Relaxed structures from a DFT study of Ir on Sb's site in Sb2Se3 (Pnma)

They can include metastable forms and reference structures, such as a clean host or a free molecule. Learned potentials proposed many of the starting structures, and made any amorphous part.

A periodic cell (IrSb23Se36, charge -4), relaxed in HSE06:
60
Lattice="0 0 -11.609 0 -11.9659 0 -12.0115 0 0" pbc="T T T"
Se -1.31 -11.014 -11.446
Se -10.432 -4.978 -11.281
Sb -4.078 -4.824 -11.273
Sb -4.309 -0.857 -11.179
Sb -4.254 -8.821 -11.114
Se -10.443 -9.096 -10.97
Se -10.451 -0.91 -10.944
Se -6.613 -4.972 -10.203
Se -6.672 -8.938 -10.09
Se -6.66 -0.99 -10.138
Sb -11.88 -6.937 -9.921
Sb -11.654 -3.041 -9.754
Ir -11.469 -10.979 -9.662
Se -3.53 -2.95 -9.389
Se -3.623 -10.924 -9.308
Se -3.602 -6.927 -9.319
Se -9.472 -11.016 -8.252
Se -9.561 -3.134 -8.171
Se -0.541 -0.67 -8.225
Se -0.435 -9.254 -8.111
Se -9.476 -6.897 -8.146
Sb -5.799 -10.933 -7.819
Sb -5.783 -6.925 -7.843
Sb -5.68 -2.963 -7.809
Se -0.715 -4.773 -7.085
Sb -10.258 -9.11 -6.649
Se -4.667 -8.936 -6.471
Se -4.539 -4.951 -6.489
Se -4.565 -0.962 -6.468
Sb -10.783 -1.198 -6.392
Sb -10.271 -5.174 -6.348
Sb -1.12 -2.691 -5.324
Se -7.637 -11.012 -5.164
Sb -1.854 -6.96 -5.167
Se -7.559 -3.036 -5.151
Se -7.594 -6.987 -5.101
Sb -2.02 -10.897 -5.047
Se -11.473 -10.996 -4.769
Se -11.394 -7.144 -4.571
Sb -6.41 -1.01 -3.874
Sb -6.434 -9.013 -3.833
Sb -6.34 -5.01 -3.824
Se -11.275 -3.224 -3.673
Se -2.632 -5.116 -3.541
Se -2.484 -8.942 -3.413
Se -2.402 -0.644 -3.191
Se -8.551 -8.988 -2.233
Se -8.451 -4.988 -2.227
Se -8.525 -1.003 -2.244
Sb -0.469 -5.026 -1.985
Sb -11.982 -0.543 -1.675
Se -5.42 -10.953 -1.485
Sb -11.956 -9.463 -1.525
Se -5.363 -6.994 -1.504
Se -5.361 -2.957 -1.462
Se -1.694 -3.182 -0.652
Sb -7.819 -10.98 -0.514
Sb -7.69 -6.909 -0.362
Sb -7.737 -3.066 -0.385
Se -1.614 -7.199 -0.309

A periodic cell (IrSb23Se36, charge +4), relaxed in HSE06 with forces of up to 0.10 eV/Å left:
60
Lattice="0 0 -11.609 0 -11.9659 0 -12.0115 0 0" pbc="T T T"
Sb -4.232 -8.892 -11.361
Sb -4.17 -4.95 -11.22
Sb -4.008 -1.052 -11.229
Se -10.857 -4.857 -10.765
Se -11.679 -9.654 -10.644
Se -0.167 -0.904 -10.568
Se -6.45 -9.016 -10.077
Se -6.502 -4.991 -10.104
Se -6.316 -0.94 -10.102
Sb -0.309 -6.984 -9.734
Se -2.99 -10.995 -9.445
Se -3.403 -6.975 -9.431
Se -3.302 -3.012 -9.43
Sb -11.774 -3.009 -9.149
Ir -0.391 -11.17 -8.852
Se -9.708 -7.176 -8.394
Se -10.004 -11.121 -8.301
Se -9.448 -2.845 -8.123
Sb -5.124 -10.969 -7.858
Sb -5.486 -6.971 -7.768
Sb -5.424 -2.943 -7.812
Se -0.677 -9.154 -7.354
Se -0.621 -4.882 -7.339
Se -0.632 -0.952 -7.164
Sb -10.198 -9.069 -6.523
Sb -10.124 -5.305 -6.545
Se -4.388 -4.957 -6.403
Se -4.364 -8.905 -6.327
Sb -10.137 -0.975 -6.285
Se -4.31 -1.04 -6.336
Sb -1.805 -6.899 -5.426
Se -7.55 -11.018 -5.302
Sb -1.726 -10.872 -5.243
Se -7.591 -6.972 -5.231
Se -7.558 -3.035 -5.22
Sb -1.84 -2.975 -5.114
Se -11.308 -6.94 -4.7
Se -11.331 -10.876 -4.262
Se -11.358 -2.923 -4.29
Sb -6.436 -5.002 -3.874
Sb -6.48 -1.016 -3.859
Sb -6.539 -9.038 -3.845
Se -2.385 -8.82 -3.557
Se -2.353 -5.076 -3.518
Se -2.393 -0.874 -3.4
Sb -0.06 -8.731 -2.372
Sb -0.003 -1.136 -2.329
Se -8.501 -1.006 -2.15
Se -8.545 -8.989 -2.112
Se -8.442 -4.977 -2.091
Sb -0.132 -4.969 -1.889
Se -5.307 -10.951 -1.536
Se -5.329 -6.999 -1.457
Se -5.26 -2.963 -1.468
Se -1.41 -2.988 -0.919
Se -1.139 -10.428 -0.711
Se -1.46 -6.904 -0.701
Sb -7.594 -10.973 -0.376
Sb -7.58 -2.976 -0.363
Sb -7.649 -6.959 -0.334

A periodic cell (IrSb23Se36, charge +4), relaxed in HSE06:
60
Lattice="0 0 -11.609 0 -11.9659 0 -12.0115 0 0" pbc="T T T"
Sb -4.287 -9.024 -11.473
Sb -4.387 -1.198 -11.466
Sb -4.22 -5.118 -11.179
Se -1.336 -10.863 -10.899
Se -10.338 -4.8 -10.939
Se -10.629 -0.901 -10.658
Se -10.199 -9.237 -10.385
Se -6.549 -9.103 -10.311
Se -6.625 -5.102 -10.266
Se -6.605 -1.123 -10.21
Se -3.388 -11.123 -9.782
Se -3.447 -7.113 -9.537
Se -3.472 -3.115 -9.524
Sb -11.79 -2.997 -9.517
Ir -11.565 -11.013 -9.276
Sb -11.671 -7.083 -9.29
Se -9.297 -10.342 -8.501
Se -9.606 -3.021 -8.008
Sb -5.603 -3.001 -7.974
Sb -5.565 -7.087 -7.889
Se -9.497 -6.789 -7.918
Se -0.647 -0.702 -7.769
Se -0.454 -9.185 -7.736
Sb -5.976 -10.991 -7.363
Se -0.71 -5.063 -7.188
Se -4.471 -5.088 -6.55
Se -4.455 -0.996 -6.641
Se -4.425 -9.067 -6.511
Sb -10.556 -0.913 -6.286
Sb -10.276 -8.877 -6.239
Sb -10.275 -4.789 -6.198
Se -7.63 -11.063 -5.256
Se -7.547 -7.126 -5.3
Sb -1.958 -6.543 -5.349
Se -7.537 -3.145 -5.302
Sb -1.973 -10.923 -5.067
Sb -1.916 -2.71 -5.094
Se -11.469 -10.894 -4.457
Se -11.38 -2.625 -4.482
Se -11.519 -7.055 -4.333
Sb -6.396 -5.116 -4.003
Sb -6.452 -9.022 -3.827
Sb -6.463 -1.23 -3.751
Se -2.36 -4.714 -3.526
Se -2.606 -9.032 -3.327
Se -2.626 -0.861 -3.346
Sb -0.248 -8.684 -2.396
Se -8.584 -9.124 -2.29
Se -8.501 -5.12 -2.336
Se -8.62 -1.095 -2.301
Se -5.406 -7.103 -1.676
Se -5.419 -3.108 -1.727
Se -5.433 -11.125 -1.633
Sb -11.77 -4.813 -1.558
Sb -0.375 -0.769 -1.164
Se -1.222 -6.813 -0.803
Sb -7.758 -3.17 -0.553
Se -1.476 -3.014 -0.58
Sb -7.748 -11.085 -0.492
Sb -7.7 -7.093 -0.509

A periodic cell (IrSb23Se36, charge +4), relaxed in DD-RSH-CAM with forces of up to 0.15 eV/Å left:
60
Lattice="0 0 -11.609 0 -11.9659 0 -12.0115 0 0" pbc="T T T"
Sb -4.197 -8.9 -11.3
Sb -4.192 -4.947 -11.238
Sb -4.107 -1.023 -11.235
Se -10.671 -5.043 -10.824
Se -11.625 -9.684 -10.697
Se -11.756 -0.835 -10.558
Se -6.461 -8.999 -10.076
Se -6.529 -4.962 -10.115
Se -6.412 -0.932 -10.093
Sb -0.251 -7.034 -9.771
Se -3.02 -10.986 -9.445
Se -3.408 -6.943 -9.425
Se -3.362 -2.98 -9.423
Sb -11.969 -3.16 -9.342
Ir -0.338 -11.144 -8.879
Se -9.982 -11.087 -8.26
Se -9.71 -7.107 -8.315
Se -9.622 -2.962 -8.169
Sb -5.19 -10.958 -7.817
Sb -5.533 -6.971 -7.78
Sb -5.496 -2.938 -7.808
Se -0.691 -9.164 -7.357
Se -0.705 -4.978 -7.188
Se -0.689 -0.919 -7.171
Sb -10.23 -9.029 -6.47
Sb -10.194 -5.196 -6.509
Se -4.406 -4.948 -6.418
Se -4.354 -8.888 -6.341
Sb -10.209 -1.039 -6.323
Se -4.324 -1.028 -6.333
Se -7.517 -10.99 -5.352
Sb -1.761 -10.933 -5.27
Sb -1.813 -6.891 -5.304
Se -7.553 -6.98 -5.246
Se -7.555 -3.024 -5.245
Sb -1.811 -3.071 -5.115
Se -11.326 -6.98 -4.57
Se -11.341 -10.9 -4.273
Se -11.344 -2.915 -4.265
Sb -6.446 -9.015 -3.902
Sb -6.369 -4.99 -3.925
Sb -6.435 -0.995 -3.919
Se -2.402 -8.888 -3.481
Se -2.388 -5.042 -3.426
Se -2.409 -0.906 -3.39
Sb -0.035 -8.766 -2.429
Sb -0.015 -1.035 -2.348
Se -8.508 -8.966 -2.178
Se -8.428 -4.971 -2.154
Se -8.499 -0.969 -2.2
Sb -0.065 -4.916 -1.739
Se -5.291 -10.949 -1.542
Se -5.291 -6.983 -1.481
Se -5.27 -2.945 -1.494
Se -1.127 -10.481 -0.703
Se -1.443 -6.891 -0.7
Se -1.332 -2.893 -0.725
Sb -7.61 -10.957 -0.43
Sb -7.64 -6.949 -0.387
Sb -7.617 -2.978 -0.417

A periodic cell (IrSb23Se36, charge +3, net moment 1 μB), relaxed in DD-RSH-CAM with forces of up to 0.20 eV/Å left:
60
Lattice="0 0 -11.609 0 -11.9659 0 -12.0115 0 0" pbc="T T T"
Sb -4.192 -8.894 -11.299
Sb -4.172 -4.947 -11.224
Sb -4.108 -1.022 -11.23
Se -10.567 -5.14 -10.914
Se -11.632 -9.683 -10.696
Se -11.715 -0.809 -10.529
Se -6.451 -9.001 -10.075
Se -6.52 -4.962 -10.113
Se -6.417 -0.926 -10.096
Sb -0.217 -7.015 -9.835
Sb -0.041 -3.226 -9.548
Se -3.008 -10.974 -9.44
Se -3.4 -6.95 -9.423
Se -3.37 -2.971 -9.406
Ir -0.336 -11.12 -8.86
Se -9.978 -11.063 -8.25
Se -9.708 -7.081 -8.276
Se -9.687 -2.981 -8.241
Sb -5.167 -10.947 -7.818
Sb -5.529 -6.966 -7.796
Sb -5.5 -2.925 -7.798
Se -0.695 -9.166 -7.306
Se -0.753 -4.926 -7.158
Se -0.707 -0.902 -7.149
Sb -10.237 -5.125 -6.53
Sb -10.231 -8.999 -6.435
Se -4.419 -4.941 -6.414
Sb -10.219 -1.073 -6.387
Se -4.354 -8.881 -6.338
Se -4.331 -1.019 -6.317
Se -7.514 -10.992 -5.344
Sb -1.777 -10.943 -5.279
Sb -1.805 -6.876 -5.311
Se -7.543 -6.981 -5.242
Se -7.557 -3.032 -5.241
Sb -1.793 -3.081 -5.106
Se -11.323 -6.983 -4.558
Se -11.355 -10.908 -4.256
Se -11.334 -2.911 -4.254
Sb -6.445 -9.018 -3.889
Sb -6.373 -4.996 -3.917
Sb -6.447 -0.998 -3.901
Se -2.393 -8.877 -3.478
Se -2.396 -5.045 -3.421
Se -2.4 -0.921 -3.345
Sb -0.022 -8.803 -2.455
Sb -0.008 -1.009 -2.333
Se -8.513 -8.959 -2.189
Se -8.514 -0.978 -2.195
Se -8.429 -4.971 -2.143
Sb -0.047 -4.954 -1.765
Se -5.313 -10.949 -1.535
Se -5.289 -6.979 -1.472
Se -5.275 -2.941 -1.484
Se -1.124 -10.512 -0.7
Se -1.448 -6.882 -0.69
Se -1.279 -2.938 -0.672
Sb -7.634 -10.956 -0.434
Sb -7.642 -6.948 -0.383
Sb -7.613 -2.975 -0.398

A periodic cell (IrSb23Se36, charge +2), relaxed in DD-RSH-CAM with forces of up to 0.14 eV/Å left:
60
Lattice="0 0 -11.609 0 -11.9659 0 -12.0115 0 0" pbc="T T T"
Sb -4.197 -8.882 -11.274
Sb -4.181 -4.956 -11.235
Se -10.473 -5.313 -11.065
Sb -3.963 -0.995 -11.125
Se -11.645 -9.668 -10.665
Se -0.227 -0.831 -10.555
Se -6.462 -9 -10.057
Se -6.525 -4.966 -10.109
Se -6.335 -0.934 -10.087
Sb -0.179 -6.992 -9.92
Sb -0.123 -3.251 -9.735
Se -3.066 -10.947 -9.378
Se -3.412 -6.946 -9.395
Se -3.356 -3.001 -9.37
Ir -0.397 -11.072 -8.822
Se -10.034 -11.059 -8.293
Se -9.695 -7.065 -8.266
Se -9.736 -2.974 -8.334
Sb -5.257 -10.938 -7.773
Sb -5.542 -6.958 -7.792
Sb -5.515 -2.921 -7.773
Se -0.684 -9.129 -7.235
Se -0.758 -4.835 -7.152
Se -0.724 -0.87 -7.121
Sb -10.233 -5.073 -6.574
Sb -10.213 -1.074 -6.476
Sb -10.214 -8.973 -6.424
Se -4.416 -4.941 -6.412
Se -4.361 -8.878 -6.339
Se -4.328 -1.009 -6.321
Sb -1.767 -6.868 -5.385
Se -7.506 -11.005 -5.306
Sb -1.75 -10.935 -5.239
Se -7.539 -6.983 -5.199
Se -7.529 -3.038 -5.218
Sb -1.755 -3.077 -5.078
Se -11.291 -6.962 -4.62
Se -11.342 -10.908 -4.208
Se -11.311 -2.885 -4.211
Sb -6.425 -9.018 -3.865
Sb -6.328 -4.999 -3.892
Sb -6.41 -1.008 -3.879
Se -2.379 -8.832 -3.495
Se -2.374 -5.07 -3.443
Se -2.387 -0.906 -3.281
Sb -0.022 -8.782 -2.459
Sb -0.012 -1.03 -2.255
Se -8.498 -8.982 -2.171
Se -8.48 -0.983 -2.185
Se -8.403 -4.964 -2.146
Sb -0.007 -5.083 -1.848
Se -5.277 -10.95 -1.514
Se -5.28 -6.981 -1.473
Se -5.242 -2.953 -1.488
Se -1.254 -3.097 -0.751
Se -1.131 -10.432 -0.712
Se -1.498 -6.906 -0.692
Sb -7.589 -10.966 -0.413
Sb -7.652 -6.933 -0.39
Sb -7.567 -2.966 -0.397

A periodic cell (IrSb23Se36, charge +1, net moment 1 μB), relaxed in DD-RSH-CAM:
60
Lattice="0 0 -11.609 0 -11.9659 0 -12.0115 0 0" pbc="T T T"
Se -1.232 -10.963 -11.591
Sb -4.343 -8.971 -11.185
Sb -4.32 -4.964 -11.194
Sb -4.329 -0.968 -11.181
Se -10.441 -5.047 -11.107
Se -10.512 -9.054 -10.897
Se -10.537 -0.936 -10.917
Se -6.672 -4.987 -10.154
Se -6.692 -8.966 -10.13
Se -6.683 -0.998 -10.137
Ir -11.48 -10.965 -9.64
Sb -11.692 -2.931 -9.552
Sb -11.634 -7.023 -9.54
Se -3.566 -10.955 -9.386
Se -3.508 -6.972 -9.42
Se -3.507 -2.983 -9.419
Se -9.483 -10.989 -8.237
Se -9.527 -3.12 -8.093
Se -0.416 -9.297 -7.984
Se -9.499 -6.894 -8.045
Se -0.442 -0.695 -8.006
Sb -5.685 -10.934 -7.777
Sb -5.623 -6.954 -7.796
Sb -5.624 -2.946 -7.788
Se -0.746 -4.966 -7.15
Sb -10.272 -0.942 -6.496
Sb -10.266 -9.091 -6.432
Se -4.505 -8.95 -6.431
Se -4.482 -4.947 -6.442
Se -4.494 -0.946 -6.437
Sb -10.354 -5.012 -6.153
Se -7.64 -11.004 -5.207
Se -7.588 -7.003 -5.211
Sb -1.787 -6.954 -5.163
Se -7.579 -3.014 -5.222
Sb -1.763 -3.068 -5.129
Sb -1.882 -10.964 -5.035
Se -11.359 -11.006 -4.531
Se -11.352 -7.116 -4.42
Se -11.358 -2.903 -4.314
Sb -6.433 -5.007 -3.861
Sb -6.482 -8.999 -3.836
Sb -6.468 -1.019 -3.847
Se -2.464 -5.024 -3.473
Se -2.477 -9.05 -3.321
Se -2.496 -0.885 -3.288
Se -8.565 -4.98 -2.264
Se -8.611 -8.983 -2.247
Se -8.596 -0.997 -2.248
Sb -0.048 -5.009 -1.742
Sb -0.197 -0.962 -1.693
Sb -0.187 -9.038 -1.603
Se -5.405 -6.988 -1.561
Se -5.441 -10.967 -1.522
Se -5.412 -2.979 -1.545
Se -1.487 -3.026 -0.699
Se -1.476 -6.963 -0.613
Sb -7.791 -10.981 -0.452
Sb -7.759 -6.974 -0.474
Sb -7.766 -2.993 -0.459

A periodic cell (IrSb23Se36), relaxed in DD-RSH-CAM:
60
Lattice="0 0 -11.609 0 -11.9659 0 -12.0115 0 0" pbc="T T T"
Se -1.239 -10.957 -11.596
Sb -4.335 -8.967 -11.185
Sb -4.317 -4.96 -11.207
Sb -4.325 -0.958 -11.184
Se -10.42 -5.037 -11.118
Se -10.527 -9.05 -10.879
Se -10.533 -0.92 -10.911
Se -6.668 -4.987 -10.164
Se -6.69 -8.965 -10.137
Se -6.684 -1.002 -10.144
Ir -11.493 -10.976 -9.603
Sb -11.686 -7.027 -9.558
Sb -11.673 -2.931 -9.572
Se -3.581 -10.953 -9.377
Se -3.511 -6.971 -9.421
Se -3.51 -2.978 -9.422
Se -9.491 -10.98 -8.223
Se -9.535 -6.879 -8.068
Se -9.525 -3.115 -8.091
Se -0.429 -0.71 -7.98
Se -0.434 -9.278 -7.945
Sb -5.708 -10.933 -7.792
Sb -5.632 -6.953 -7.804
Sb -5.632 -2.947 -7.796
Se -0.751 -4.966 -7.126
Se -4.478 -4.946 -6.46
Sb -10.263 -0.939 -6.468
Sb -10.277 -9.076 -6.439
Se -4.526 -8.949 -6.437
Se -4.512 -0.943 -6.447
Sb -10.349 -5.014 -6.163
Se -7.632 -11.011 -5.2
Se -7.574 -7.002 -5.215
Sb -1.778 -6.926 -5.178
Se -7.562 -3.027 -5.22
Sb -1.865 -10.958 -5.057
Sb -1.758 -3.043 -5.135
Se -11.35 -10.995 -4.544
Se -11.358 -7.11 -4.409
Se -11.356 -2.884 -4.33
Sb -6.388 -5.015 -3.867
Sb -6.45 -1.026 -3.853
Sb -6.468 -9.002 -3.847
Se -2.462 -4.994 -3.483
Se -2.456 -9.054 -3.338
Se -2.482 -0.879 -3.309
Se -8.6 -8.982 -2.253
Se -8.529 -4.987 -2.288
Se -8.584 -1.006 -2.254
Sb -0.023 -4.99 -1.744
Sb -0.181 -0.939 -1.678
Sb -0.159 -9.035 -1.601
Se -5.446 -10.968 -1.517
Se -5.41 -6.989 -1.545
Se -5.416 -2.983 -1.535
Se -1.489 -6.952 -0.683
Se -1.482 -3.005 -0.706
Sb -7.799 -10.987 -0.452
Sb -7.778 -6.972 -0.476
Sb -7.784 -3.017 -0.467

A periodic cell (IrSb23Se36, charge -1, net moment 1 μB), relaxed in DD-RSH-CAM:
60
Lattice="0 0 -11.609 0 -11.9659 0 -12.0115 0 0" pbc="T T T"
Sb -4.383 -9.005 -11.256
Sb -4.384 -0.954 -11.24
Se -10.386 -8.581 -11.112
Sb -4.262 -4.972 -11.091
Se -10.464 -1.363 -11.094
Se -10.593 -5.002 -10.902
Ir -10.624 -10.928 -10.653
Se -6.699 -8.941 -10.101
Se -6.64 -4.978 -10.063
Se -6.708 -1.008 -10.101
Sb -11.825 -6.978 -9.655
Sb -11.843 -3.031 -9.665
Se -3.53 -10.957 -9.431
Se -3.501 -6.966 -9.359
Se -3.51 -2.97 -9.361
Se -9.604 -10.999 -8.431
Se -9.626 -6.97 -8.073
Se -9.648 -3.061 -8.072
Sb -5.615 -10.927 -7.79
Sb -5.607 -6.93 -7.767
Sb -5.615 -2.958 -7.757
Se -0.758 -9.014 -7.297
Se -0.745 -0.958 -7.274
Se -0.727 -4.997 -7.161
Sb -10.322 -9.087 -6.557
Sb -10.342 -1.017 -6.465
Se -4.476 -8.946 -6.406
Se -4.5 -4.938 -6.365
Se -4.482 -0.94 -6.396
Sb -10.333 -5.024 -6.19
Sb -1.693 -7.02 -5.408
Sb -1.725 -2.905 -5.345
Se -7.614 -10.997 -5.174
Sb -1.729 -10.978 -5.203
Se -7.592 -7.028 -5.139
Se -7.596 -2.993 -5.143
Se -11.337 -7.049 -4.358
Se -11.312 -2.944 -4.41
Se -11.363 -10.948 -4.232
Sb -6.453 -9.014 -3.804
Sb -6.472 -5.015 -3.758
Sb -6.454 -1.01 -3.809
Se -2.465 -4.964 -3.592
Se -2.484 -9.019 -3.422
Se -2.434 -0.958 -3.389
Se -8.568 -8.981 -2.177
Se -8.616 -4.982 -2.213
Se -8.576 -0.981 -2.164
Sb -0.219 -8.886 -2.09
Sb -0.41 -4.992 -1.964
Sb -0.127 -1.11 -1.99
Se -5.389 -6.969 -1.523
Se -5.411 -2.986 -1.507
Se -5.452 -10.955 -1.409
Se -1.565 -6.951 -0.643
Se -1.555 -3 -0.63
Sb -7.747 -6.977 -0.418
Sb -7.766 -2.993 -0.403
Sb -7.96 -10.965 -0.309
Se -0.663 -10.985 -0.332

A periodic cell (IrSb23Se36, charge -2), relaxed in DD-RSH-CAM:
60
Lattice="0 0 -11.609 0 -11.9659 0 -12.0115 0 0" pbc="T T T"
Sb -4.438 -9.031 -11.314
Sb -4.44 -0.907 -11.313
Se -10.414 -8.592 -11.071
Sb -4.272 -4.962 -11.052
Se -10.492 -1.404 -11.09
Se -10.631 -5.026 -10.888
Ir -10.56 -10.985 -10.604
Se -6.731 -8.952 -10.099
Se -6.734 -0.996 -10.106
Se -6.651 -4.978 -10.033
Sb -11.821 -7 -9.584
Sb -11.874 -3.049 -9.64
Se -3.564 -10.956 -9.468
Se -3.497 -6.967 -9.352
Se -3.504 -2.966 -9.358
Se -9.428 -10.976 -8.416
Se -9.642 -3.052 -8.119
Se -9.616 -6.96 -8.047
Sb -5.619 -10.924 -7.794
Sb -5.601 -6.929 -7.776
Sb -5.607 -2.949 -7.76
Se -0.722 -9.044 -7.312
Se -0.718 -0.949 -7.302
Se -0.698 -4.984 -7.18
Sb -10.278 -0.947 -6.578
Sb -10.308 -9.055 -6.489
Se -4.479 -8.951 -6.401
Se -4.517 -4.93 -6.355
Se -4.484 -0.926 -6.39
Sb -10.308 -5.003 -6.178
Sb -1.688 -7.043 -5.408
Sb -1.689 -2.913 -5.384
Sb -1.709 -10.966 -5.187
Se -7.607 -10.997 -5.139
Se -7.581 -7.034 -5.139
Se -7.595 -2.99 -5.142
Se -11.296 -7.052 -4.437
Se -11.32 -2.955 -4.402
Se -11.333 -10.964 -4.236
Sb -6.492 -5.012 -3.764
Sb -6.48 -1.004 -3.751
Sb -6.477 -9.026 -3.731
Se -2.456 -4.994 -3.627
Se -2.428 -8.996 -3.429
Se -2.418 -0.961 -3.409
Se -8.629 -8.955 -2.171
Se -8.638 -4.979 -2.22
Se -8.626 -1.01 -2.156
Sb -0.099 -1.102 -2.06
Sb -0.156 -8.84 -2.008
Sb -0.425 -4.994 -1.956
Se -5.342 -10.951 -1.485
Se -5.428 -6.961 -1.523
Se -5.44 -3 -1.507
Se -1.557 -3 -0.659
Se -1.591 -6.959 -0.627
Se -0.558 -10.977 -0.419
Sb -7.79 -6.997 -0.415
Sb -7.801 -2.99 -0.4
Sb -8.199 -10.981 -0.188

A periodic cell (IrSb23Se36, charge -3, net moment 1 μB), relaxed in DD-RSH-CAM:
60
Lattice="0 0 -11.609 0 -11.9659 0 -12.0115 0 0" pbc="T T T"
Sb -4.411 -9.059 -11.353
Sb -4.407 -0.896 -11.34
Se -10.409 -8.588 -11.115
Se -10.482 -1.411 -11.126
Sb -4.262 -4.973 -11.044
Se -10.628 -5.026 -10.903
Ir -10.516 -10.984 -10.683
Se -6.713 -8.967 -10.124
Se -6.715 -0.985 -10.126
Se -6.645 -4.978 -10.032
Sb -11.796 -6.998 -9.586
Sb -11.859 -3.042 -9.63
Se -3.556 -10.959 -9.484
Se -3.49 -2.974 -9.352
Se -3.481 -6.952 -9.342
Se -9.52 -10.978 -8.409
Se -9.645 -3.044 -8.096
Se -9.615 -6.973 -8.025
Sb -5.625 -10.921 -7.819
Sb -5.597 -6.93 -7.793
Sb -5.604 -2.945 -7.783
Se -0.724 -9.029 -7.276
Se -0.719 -0.958 -7.273
Se -0.7 -4.981 -7.167
Sb -10.3 -9.112 -6.464
Sb -10.281 -0.917 -6.539
Se -4.477 -8.958 -6.421
Se -4.528 -4.928 -6.357
Se -4.487 -0.917 -6.411
Sb -10.325 -5.01 -6.159
Sb -1.694 -7.036 -5.382
Sb -1.698 -2.914 -5.342
Sb -1.721 -10.969 -5.201
Se -7.599 -10.994 -5.139
Se -7.57 -7.04 -5.138
Se -7.58 -2.989 -5.144
Se -11.328 -7.038 -4.365
Se -11.342 -2.975 -4.339
Se -11.348 -10.961 -4.235
Sb -6.474 -5.013 -3.769
Sb -6.47 -1.005 -3.753
Sb -6.464 -9.026 -3.726
Se -2.504 -4.982 -3.596
Se -2.455 -8.993 -3.448
Se -2.435 -0.963 -3.418
Se -8.621 -8.948 -2.186
Se -8.633 -4.98 -2.229
Se -8.619 -1.018 -2.177
Sb -0.204 -8.872 -1.982
Sb -0.436 -4.986 -1.97
Sb -0.135 -1.067 -1.991
Se -5.155 -10.954 -1.554
Se -5.419 -6.958 -1.53
Se -5.428 -3.002 -1.526
Se -1.605 -6.956 -0.631
Se -1.568 -2.985 -0.645
Se -0.706 -10.975 -0.355
Sb -7.792 -7.007 -0.424
Sb -7.796 -2.977 -0.422
Sb -8.185 -10.982 -0.2

A periodic cell (IrSb23Se36, charge -4), relaxed in DD-RSH-CAM:
60
Lattice="0 0 -11.609 0 -11.9659 0 -12.0115 0 0" pbc="T T T"
Se -1.333 -11.028 -11.446
Se -10.423 -4.976 -11.275
Sb -4.12 -4.873 -11.236
Sb -4.311 -0.89 -11.17
Sb -4.246 -8.855 -11.14
Se -10.447 -9.119 -10.979
Se -10.472 -0.922 -10.953
Se -6.618 -4.966 -10.174
Se -6.67 -8.94 -10.098
Se -6.677 -0.973 -10.133
Sb -11.799 -6.972 -9.846
Sb -11.698 -3.042 -9.767
Ir -11.48 -10.997 -9.662
Se -3.528 -2.946 -9.377
Se -3.632 -10.922 -9.309
Se -3.581 -6.935 -9.329
Se -9.496 -11.063 -8.247
Se -9.469 -6.908 -8.158
Se -9.578 -3.151 -8.173
Se -0.565 -0.677 -8.234
Se -0.434 -9.265 -8.099
Sb -5.789 -6.911 -7.869
Sb -5.82 -10.913 -7.817
Sb -5.696 -2.947 -7.802
Se -0.727 -4.812 -7.069
Sb -10.261 -9.146 -6.615
Se -4.661 -8.923 -6.467
Se -4.536 -4.941 -6.493
Se -4.575 -0.93 -6.459
Sb -10.78 -1.216 -6.417
Sb -10.274 -5.168 -6.334
Sb -1.159 -2.659 -5.256
Se -7.643 -10.997 -5.153
Sb -1.835 -6.886 -5.196
Se -7.547 -3.03 -5.163
Sb -1.978 -10.877 -5.065
Se -7.587 -6.981 -5.118
Se -11.43 -10.999 -4.742
Se -11.379 -7.167 -4.572
Sb -6.4 -9.005 -3.853
Sb -6.394 -1.006 -3.874
Sb -6.31 -5.007 -3.846
Se -11.249 -3.197 -3.674
Se -2.611 -5.093 -3.524
Se -2.472 -8.966 -3.387
Se -2.387 -0.696 -3.249
Se -8.537 -0.993 -2.255
Se -8.545 -8.962 -2.25
Se -8.442 -4.979 -2.248
Sb -0.429 -5.03 -1.92
Sb -12.008 -0.595 -1.685
Se -5.422 -10.939 -1.49
Sb -0.046 -9.422 -1.528
Se -5.352 -6.968 -1.515
Se -5.369 -2.954 -1.476
Se -1.651 -3.138 -0.638
Sb -7.834 -10.96 -0.505
Sb -7.711 -6.926 -0.408
Sb -7.756 -3.035 -0.417
Se -1.595 -7.191 -0.319

A periodic cell (IrSb23Se36, charge +4), relaxed in DD-RSH-CAM with forces of up to 0.17 eV/Å left:
60
Lattice="0 0 -11.609 0 -11.9659 0 -12.0115 0 0" pbc="T T T"
Sb -4.204 -8.91 -11.322
Sb -4.187 -4.943 -11.248
Sb -4.083 -1.028 -11.225
Se -10.823 -4.911 -10.758
Se -11.661 -9.763 -10.742
Se -11.806 -0.885 -10.576
Se -6.458 -9.011 -10.086
Se -6.517 -4.97 -10.114
Se -6.392 -0.939 -10.093
Sb -0.287 -7.009 -9.726
Se -2.994 -11.002 -9.458
Se -3.396 -6.96 -9.445
Se -3.327 -2.991 -9.431
Sb -11.894 -3.056 -9.168
Ir -0.336 -11.178 -8.871
Se -9.977 -11.104 -8.272
Se -9.705 -7.105 -8.344
Se -9.541 -2.945 -8.085
Sb -5.157 -10.966 -7.842
Sb -5.506 -6.972 -7.776
Sb -5.457 -2.934 -7.826
Se -0.688 -9.186 -7.393
Se -0.692 -5.024 -7.25
Se -0.648 -0.913 -7.142
Sb -10.221 -9.043 -6.513
Sb -10.179 -5.222 -6.487
Se -4.397 -4.957 -6.406
Se -4.35 -8.902 -6.335
Sb -10.161 -1.006 -6.251
Se -4.322 -1.025 -6.323
Se -7.51 -10.997 -5.362
Sb -1.742 -10.902 -5.255
Se -7.55 -6.983 -5.269
Sb -1.839 -6.888 -5.317
Se -7.546 -3.031 -5.254
Sb -1.796 -3.03 -5.133
Se -11.352 -6.988 -4.579
Se -11.324 -10.883 -4.264
Se -11.328 -2.914 -4.282
Sb -6.478 -9.026 -3.886
Sb -6.398 -4.997 -3.907
Sb -6.449 -1.001 -3.899
Se -2.416 -8.879 -3.49
Se -2.384 -5.026 -3.455
Se -2.388 -0.903 -3.404
Sb -0.055 -8.734 -2.403
Sb -12.001 -0.993 -2.325
Se -8.535 -8.966 -2.176
Se -8.52 -0.984 -2.207
Se -8.456 -4.984 -2.141
Sb -0.105 -4.9 -1.781
Se -5.315 -10.954 -1.554
Se -5.304 -6.995 -1.471
Se -5.288 -2.947 -1.5
Se -1.152 -10.546 -0.764
Se -1.343 -2.856 -0.794
Se -1.443 -6.884 -0.688
Sb -7.628 -10.96 -0.431
Sb -7.647 -6.962 -0.373
Sb -7.628 -2.98 -0.418
